Calculated properties

CrNbN [P4/nmm] by optB88-vdW => volume 11.3 Å³ per atom [measured: volume 11.36 Å³/atom (diffraction)]
AgAsF4 [P4/mmm] by RPA@r2SCAN => formation energy -1.53 eV per atom
RbLiH2Cl4 [I422] by rSCAN => calculated band gap 5.56 eV
Sn$_5$PbSe$_6$ [C2/m], shear strain of +2.4% between the [001] and [010] directions by PET-OMat-S (machine-learned potential) => energy relative to the unstrained cell 1.235 meV/atom, shear stress 0.590 GPa
VSe [P6$_3$/mmc], uniaxially strained by +1% along [0001] by DFT (r2SCAN) (remark: not the ground state) => lowest optical phonon at the zone centre (negative if imaginary) 148.6 cm⁻¹
SrCO$_3$ [C2/m] by MS-PBEl => energy relative to the R3m structure 0.45 meV/atom
pyrochlore Hf$_2$Lu$_2$O$_7$ [Fd-3m] by AM05 => volume 12.5 Å³ per atom
Zn$_2$PtCa [P4/mmm] by MACE-MPA-0 (machine-learned potential) => bulk modulus 71 GPa